Computed values

When ZnNa2Si2O6 [Fdd2] is calculated with GGA-PBE, the a-axis lattice constant is 7.215 angstrom, the cell parameter along the b axis is 21.66 angstrom, the lattice constant c is 7.550 angstrom, the mass per unit volume is 2.968 g/cm^3, the average nearest-neighbor distance is 1.780 angstrom and the distance from zinc to the closest atom in its first coordination shell is 1.960 angstrom. When it is measured, a = 7.12, b = 21.503, c = 7.4 Å (diffraction, on the paper's own axes) and the density is 3.1 g/cm³ (zinc chkalovite).

We ran GGA-PBE on half-Heusler BiPdYb and found that its D(E) averaged from about 0.2 eV below to about 0.2 eV above EF is 0.759 states/eV per atom and its average Fermi velocity is 4.282 10⁵ m/s.

We ran SCAN on ordered In0.5Ga0.25Al0.25As [Pmm2] (-2.4% biaxial strain parallel to (100), zero out-of-plane strain) and found that its calculated direct band gap is 0.781 eV.

When silica [Cc] (uniaxially strained by +1% along [010]) is calculated with PET-OMat-S (machine-learned potential), the volume is 16 A^3/atom. When unstrained SiO2 (Cc) is measured, the volume is 14.65 Å³/atom (diffraction).

When calcium titanium silicate [C2/c] (+4.5% biaxial strain parallel to (100), zero out-of-plane strain) is calculated with DFT-LDA, the strain energy per atom is 50.14 meV atom⁻¹ and the average in-plane stress (tensile positive) is 14.51 GPa.

We ran r2SCAN+D3(BJ) on a sheet of Bi2Se3 and found that its calculated bandgap is 1.3 eV.

We ran GGA-PBEsol on TbTe2 [P4/nmm] (under biaxial strain of +2.25% in the (001) plane) (remark: doubtful) and found that its strain energy per atom is 11.27 meV atom⁻¹.

We ran r²SCAN on Ge2Sn3 [R-3m] and found that its mass per unit volume is 5.532 g/cm^3, its average nearest-neighbor distance is 2.646 angstrom, its a-axis lattice constant is 4.398 angstrom, its lattice constant c is 53.90 angstrom and its Sn-site bond length averaged over the 4 nearest neighbours is 2.725 angstrom.

When RuNiAl2 [P4mm] (+1.5% uniaxial strain along [001]) is calculated with RPBE, the D(E) averaged from about 0.4 eV below to about 0.4 eV above EF is 0.491 states/eV per atom, the strain energy per atom is 2.176 meV atom⁻¹ and the stress along the uniaxial loading direction (positive for tension) is 3.223 GPa.

We ran GGA-PBEsol on SiC [Imm2] (-4.5% biaxial strain in the (001) plane, other dimensions held) and found that its calculated bandgap is 0.0 eV. In experiments on unstrained SiC (α, P63mc), the band gap is 3.0 eV (300 K).

We ran HSE on ordered Sn0.25Si0.25Ge0.5 [P-4m2] (uniaxially strained by +1.2% along [001]) and found that its calculated direct band gap is 0.439 eV.

When Ti2HfPb3O9 [Pmm2] is calculated with MACE-MPA-0 (machine-learned potential), the incompressibility is 70 GPa.